Calculated properties

- CdZn6Se7 in R3m: GGA-PBEsol (remark: doubtful) mean high-frequency relative permittivity 7.589, polarization-averaged long-wavelength refractive index 2.755
- Cd$_{2}$Pb$_{3}$S$_{5}$ in I4/mmm: HISS+SOC calculated lowest direct bandgap 0.885 eV
- face-centered cubic iridium, -1.5% biaxial strain in the (110) plane: optB88-vdW average volume per atom 14.4 Å³/atom [expt.: unstrained Ir (Fm-3m): volume = 14.15 Å³/atom (diffraction)]
- ordered Cs$_{2}$AgP$_{0.5}$As$_{0.5}$ in Amm2: MS2 (remark: doubtful: it includes the strain energy of another functional's geometry) E$_{form}$ -0.34 eV atom⁻¹
- silicon(IV) selenide in P-3m1, -2% uniaxial strain along [11-20]: rev-vdW-DF2 average volume per atom 21.4 Å³/atom [expt.: unstrained SiSe2 (Ibam): volume = 28.28 Å³/atom (diffraction)]
- VTi$_{3}$C$_{4}$ in Cmmm: HSE average DOS within approximately ±0.2 eV of the Fermi level 0.192 states/eV per atom
- InAs$_{4}$Al$_{2}$N$_{7}$ in R3m, on the lattice of InGa4Al2N7: r²SCAN average DOS within approximately ±0.4 eV of the Fermi level 0.257 states/eV per atom
- CsIBr in Cm, Cm order with 100% unlike pairs: HISS calculated bandgap 3.15 eV